Computed values

formula  symmetry  case  experiment  theory  remark  result
AgHg2GaSe2S2  Cm  -  -  HSEsol  -  formation energy from the elements -0.39 eV atom⁻¹
RbAuS3  C2/c  (021) surface  -  r²SCAN+rVV10  -  surface formation energy 0.28 J/m^2
YZrN2  R-3m  -  -  r2SCAN  -  net magnetic moment μ 0.00 μ_B/atom
orthorhombic NiGe  Pnma  (011) surface, no spin  -  r²SCAN+rVV10  -  surface formation energy 1.60 J/m^2
In3AsS2  Immm  -  -  r²SCAN+rVV10  -  V/N 22.1 Å3/atom
RbUO3  Pm-3m  -  -  Boltzmann equation in r²SCAN+rVV10  without scattering by spins  r2SCAN Boltzmann-transport lattice thermal conductivity anisotropy (highest/lowest direction) at 300 K 1.00; minimum over directions of the lattice thermal conductivity κl at 300 K from r2SCAN Boltzmann transport 9.47 W/(m K); mean phonon thermal conductivity κph at 300 K calculated using r2SCAN with van der Waals corrections 9.47 W/(m K)
AgZnPS4  Pna21  -  -  r2SCAN  -  bulk modulus B 41 GPa
BeP2  I41/amd  (211) surface  -  r²SCAN+rVV10  -  electron work function 4.88 eV
NdRe2Ge2  C2/m  -  -  r2SCAN  4f moments left out  net magnetic moment μ 0.00 μ_B/atom
Ag4CuBr5  R3m  -  -  HSE06  -  ω_max(Γ) in HSE06 without LO-TO splitting 156 cm^-1; integrated molar absorption coefficient of the strongest IR line at the HSE06 level 189 km/mol per formula unit; volume-normalized sum of all IR mode intensities calculated with HSE06 1.78 km/mol per Å³; fraction of the total IR intensity in the strongest line (HSE06) 36 %
La3Pd4Zn7  C2/m  -  -  r2SCAN  -  net magnetic moment μ 0.00 μ_B/atom
Pr4Ni3C5  C2/m  (201) surface, NM calculation  -  r2SCAN  -  surface formation energy 1.21 J/m^2
Mg2Al2Se5  P-3m1  (0001) surface  -  r²SCAN+rVV10  -  VBM depth below vacuum 5.18 eV
chalcopyrite InGaP2  I-42d  gap: HSE06, wavelength: 775, thickness: 500  -  r2SCAN  -  theoretical Kane energy EP of the lowest direct interband transition 14.85 eV
IrVO5  C2/c  -  -  r²SCANh  -  theoretical smallest direct band-gap energy Eg,dir 1.02 eV; crystal density 5.88 g/cm³; decomposition energy (negative if stable) 82 meV atom⁻¹
Nb3Cu  P4/nmm  (104) surface  -  r2SCAN  -  surface formation energy 2.22 J/m^2
Ir2Ge3  R-3c  -  -  G0W0 from r²SCAN  -  τe at 2 eV (G₀W₀) 6.3 fs; electron IMFP at 2 eV (G0W0) 3.1 nm; electron IMFP at 5 eV (G0W0) 1.1 nm; G0W0 hole lifetime at 2 eV 9.3 fs; inelastic mean free path (IMFP) of 2 eV holes from G₀W₀ 2.0 nm
Hf3Zr9O4  R32  -  -  Eliashberg theory (on r²SCAN's linear response, with PBEsol's spin-orbit correction)  -  Sommerfeld coefficient γ (r2SCAN, SOC-corrected where applicable) 14.37 mJ/(mol K²); anisotropic Eliashberg Tc (r2SCAN, with any spin-orbit correction) 0.0 K; total EPC strength 0.24; isotropic Eliashberg Tc 0.0 K; λ⟨ω²⟩ (r2SCAN, with any SOC correction) 117 meV²; r2SCAN logarithmically averaged phonon energy ħω_log, with the spin-orbit coupling correction if any 16.8 meV
Fe4Ni3  P-1  -  -  r2SCAN  -  net magnetic moment μ 1.91 μ_B/atom
ferroelectric LiTaO3  R3c  -  formation enthalpy -1416 kJ/mol (rhombohedral, powder, 298 K, oxide melt solution calorimetry with thermochemical cycle)  HSE06  -  formation energy from the elements -2.80 eV atom⁻¹
RhAsS  P213  -  -  HSE06  -  theoretical smallest direct band-gap energy Eg,dir 2.26 eV
MgZn2Te3  Cmc21  wavelength: 248  -  HSE06  -  index of refraction at λ = 248 nm (HSE06) 3.26; birefringence at 248 nm from the HSE06 band structure 0.085
O'3-NaNiO2  C2/m  -  -  r²SCAN+U  -  MFP above which phonons contribute half of κL at 300 K from the Boltzmann transport equation with r²SCAN+U 18.7 nm; r2SCAN+U BTE 4ph share of heat-carrying phonon scattering at T = 300 K 8.0 %
Zr3In  P63/mmc  (0001) surface  -  r2SCAN  -  surface formation energy 1.66 J/m^2
ScAsS  Pnma  -  -  r2SCAN  -  net magnetic moment μ 0.00 μ_B/atom
CdP4  P21/c  temperature: 300, mass of: Cd, mass: 31.0  -  Boltzmann equation in r²SCAN+rVV10, with Cd's mass set to 31  -  average lattice thermal conductivity at 300 K (BTE, r2SCAN) with the atomic mass of one element changed 1.83 W/(m K); largest eigenvalue of κ_lat (r2SCAN, phonon BTE, T = 300 K, one element's mass altered) 2.08 W/(m K); smallest principal component of the lattice thermal conductivity tensor at 300 K from the Boltzmann transport equation with r²SCAN and a modified mass for one element 1.54 W/(m K); ratio of maximum to minimum directional lattice thermal conductivity at 300 K from the Boltzmann transport equation with r2SCAN and an altered atomic mass for one element 1.36; orientationally averaged lattice thermal conductivity κl at 300 K with monoisotopic elements and mass substitution on one species (Peierls–Boltzmann equation, r2SCAN) 1.83 W/(m K); mean phonon Γ/ω at 300 K (r2SCAN BTE, atomic mass of one species altered) 5.70 %
PdAl4Si  R-3m  -  -  r2SCAN  -  bulk modulus B 99 GPa
AlNbO4  Cmmm  -  -  a calculation of effective masses (r²SCAN on HSE06's structure, without spin-orbit coupling)  -  electron DOS mass 1.20 m0; valence-band DOS effective mass 1.67 m0; direction-averaged hole mass 1.70 m0; minimum interband spacing to the next-higher band over near-edge electron states 1.65 eV; electron effective mass in the lightest direction 0.52 m0; electron effective mass in the heaviest direction 2.38 m0
Ag2InAlSe4  I-4  -  -  phonons at Γ and the response to a field (r²SCAN)  -  relative permittivity εr (static, AMSET input) 9.7; effective POP energy 24 meV
chalcopyrite CdGeAs2  -  -  -  r2SCAN  -  electron-phonon coupling strength calculated with r2SCAN at a hole concentration of 0.1 per atom 0.52; ω_log (r2SCAN, 0.1 holes/atom) 10.7 meV; r2SCAN superconducting transition temperature from anisotropic theory with 0.1 holes per atom 1.7 K; r2SCAN Tc for p-type doping of 0.1 holes per atom 1.5 K
In4As3P  P-43m  -  -  r²SCAN+rVV10  -  formation energy from the elements -0.35 eV atom⁻¹
Y4ZnS3  R-3m  -  -  r2SCAN  -  crystal density 4.86 g/cm³; decomposition energy (negative if stable) 25 meV atom⁻¹; cohesive energy 5.14 eV atom⁻¹; electronic density of states at the Fermi level N(EF) 0.50 per eV per atom